Computed values

We ran HSE12s on LaMo2Si2C [P4/mmm, #123] and found that its calculated E_g is 0.00 eV.

When InTe [R-3m, #166] is calculated with rev-vdW-DF2, the formation enthalpy is -0.32 eV per atom. In experiments on InTe (I4/mcm), the formation enthalpy is -17.2 kcal/mol (298 K).

When ordered Ba0.5Ca0.5NbB4 [Immm, #71] is calculated with r2SCAN, the density of electronic states g(E) within roughly 0.4 eV on either side of the Fermi level is 0.264 states/eV per atom.

When Ag2GaBO4 [I-4, #82] is calculated with PBEsol (remark: doubtful), the static k value is 12.4.

We ran MACE-MPA-0 (machine-learned potential) on MgCd2Ti3Ru3Ir3 [Imm2, #44] and found that its Hill-averaged shear modulus G_H is 67.56 GPa, its isotropic Young's modulus in the Voigt–Reuss–Hill (VRH) scheme is 180.9 GPa, its maximum zone-centre vibrational frequency of the computational cell is 329.1 cm⁻¹, its alloy formation enthalpy from the F-43m parent compounds MgTiRuIr and CdTiRuIr is -8.724 meV atom⁻¹, its Poisson's ratio (Hill) is 0.339 and its longitudinal sound velocity v_l (polycrystalline) is 4.929 km s⁻¹.

When Ti3AlN [P4/mbm, #127] is calculated with PET-OMat-S (machine-learned potential), the formation enthalpy is -0.99 eV per atom.

When Ba2AuAs [Fm-3m, #225] is calculated with vdW-DF, the volume per atom is 34.0 A^3/atom.

We ran r2SCAN on In3Se2S2 [C2/m, #12] ((001) biaxial strain, ε = -4.5%) and found that its density of electronic states g(E) within roughly 0.2 eV on either side of the Fermi level is 0.185 states/eV per atom, its energy difference ΔE with respect to the unstrained lattice is 34.67 meV atom⁻¹ and its average in-plane stress (tensile positive) is -5.387 GPa.

We ran HSE06 on tetragonal AgInSe2 and found that its calculated smallest valence-to-conduction band gap at the same k-point is 0.927 eV. As measured, it has a band gap of 1.2 eV (chalcopyrite, 298 K).

We ran r2SCAN on ZrSi2-type HfGe2 ((001) biaxial strain, ε = +1.5%) and found that its volume per atom is 18.1 A^3/atom. In experiments on unstrained HfGe2 (Cmcm), the volume is 18.03 Å³/atom (diffraction).

We ran r2SCAN on HfRuCoSi [F-43m] and found that its formation enthalpy is -0.62 eV per atom.

We ran r2SCAN+rVV10 on ordered In0.25Ga0.75P0.25As0.75 [R3m, #160] (+3% uniaxial deformation along [1-100]) and found that its energy difference ΔE with respect to the unstrained lattice is 7.047 meV atom⁻¹ and its uniaxial stress σ (positive in tension) is 3.234 GPa.